| Crystal | Space group | Case | Theory | Remark | Result | measured |
|---|---|---|---|---|---|---|
| Sr2TiMnO6 | P4/mmm | on the lattice of Ca2TiMnO6 | WC | - | highest spin magnetic moment among all atomic sites 2.554 Bohr magnetons | - |
| AuGa3 | Amm2 | sheared by +1.5% between the [010] and [100] axes | DFT (r2SCAN) | - | electronic DOS in a window of about ±0.2 eV centered on the Fermi energy 0.330 states/eV per atom; average Fermi velocity 11.01 10⁵ m/s | - |
| moschelite (HgI) | - | uniaxial strain ε = +1.5% along [100] | rev-vdW-DF2 | - | mh* (harmonic average over directions) 0.540 m₀; strain-induced change in total energy 0.052 meV atom⁻¹; applied uniaxial stress (σ > 0 for tension) -0.009 GPa | - |
| K2ReF4Cl2 | P4/mmm | - | DFT (LDA) | doubtful | average volume per atom 17.5 Å³/atom | - |
| ordered AlAs0.5P0.5 | P-4m2 | fixed Ga2AsP cell | PET-OMat-S+D3(BJ) (machine-learned potential) | - | minimum optical phonon frequency ω_min at the Γ point (imaginary modes negative) 111.0 cm-1 | - |
| MoSi2C3 | Imm2 | uniaxial strain ε = -2.25% along [100] | DFT (PBE) | - | average volume per atom 11.2 Å³/atom | - |
| fluorite-type NiSi2 | - | sheared by +5.4% between the [001] and [110] axes | PET-OMat-S (machine-learned potential) | - | strain-induced change in total energy 5.973 meV atom⁻¹; shearing stress (τ) 2.739 GPa | - |
| HfTa3O8 | Pmmm | fixed HfV3O8 cell | DFT (PBEsol) | - | electronic DOS in a window of about ±0.4 eV centered on the Fermi energy 0.400 states/eV per atom | - |
| Mn3WP2As2 | Pm | +3.6% biaxial strain parallel to (001) | DFT (PBEsol) | - | calculated band gap 0.00 eV | - |
| RuPdNi2Ge4 | Pm | - | BLYP | - | electronic DOS in a window of about ±0.2 eV centered on the Fermi energy 0.520 states/eV per atom | - |
| rock-salt NaI | - | uniaxial strain ε = -3% along [111] | DFT (PBE) | - | calculated band gap 3.64 eV | unstrained NaI (Fm-3m): band gap 5.8 eV |
| CdZnSn2O6 | R3 | R3 order with 77% unlike pairs | MACE-MPA-0+D3(BJ) (machine-learned potential) | - | total energy with respect to the R3 configuration with 46% unlike-atom pairs 25.51 meV atom⁻¹ | - |
| Ga2AlN3 | P63mc | - | DFT (PBEsol) | - | total energy with respect to the P3m1 configuration with 33% unlike-atom pairs 0.031 meV atom⁻¹ | - |
| wurtzite-derived Zn3WN4 | - | - | DFT (PBE) | doubtful: it includes the strain energy of another functional's geometry | heat of formation -0.24 eV atom⁻¹ | - |
| BN | - | two-dimensional (2D) nanosheet, +2% in-plane biaxial strain | GFN1-xTB (tight binding) | - | minimum optical phonon frequency ω_min at the Γ point (imaginary modes negative) 710.0 cm-1 | - |
| LuBiAl2O6 | P4/mmm | - | MACE-MPA-0 (machine-learned potential) | - | bulk modulus B 190 GPa | - |
| MgLa2O4 | I4/mmm | +2.4% uniaxial strain along [110] | DFT (PBE) | - | mean ε_trans -0.573 % | - |
| MnHgS2 | P-4m2 | - | RPBE | not the ground state; doubtful | electronic DOS in a window of about ±0.2 eV centered on the Fermi energy 0.019 states/eV per atom | - |
| 2H-CuAlO2 | P63/mmc | - | PBEsol+D3(BJ) | - | calculated minimum vertical band gap 2.480 eV | - |
| Pb6S5Se | C2/m | - | DFT (LDA) | - | average volume per atom 24.9 Å³/atom | - |
| SnGeSSe | R3m | - | PET-OMAD-S (machine-learned potential) | - | minimum optical phonon frequency ω_min at the Γ point (imaginary modes negative) 69.32 cm-1 | - |
| Ta2MoCd | Fm-3m | - | PET-OMAD-S (machine-learned potential) | - | C11 185.2 GPa; C12 199.6 GPa; C44 39.88 GPa | - |
| Ti7V | P-6m2 | +2% biaxial strain parallel to (0001) | DFT (PBE) | - | electronic DOS in a window of about ±0.2 eV centered on the Fermi energy 1.356 states/eV per atom | - |
| Sc3CoC4 | Immm | +3% biaxial strain parallel to (001) | DFT (PBEsol) | - | average volume per atom 11.3 Å³/atom | unstrained Sc3CoC4 (Immm): volume 11.11 Å³/atom (293 K, diffraction) |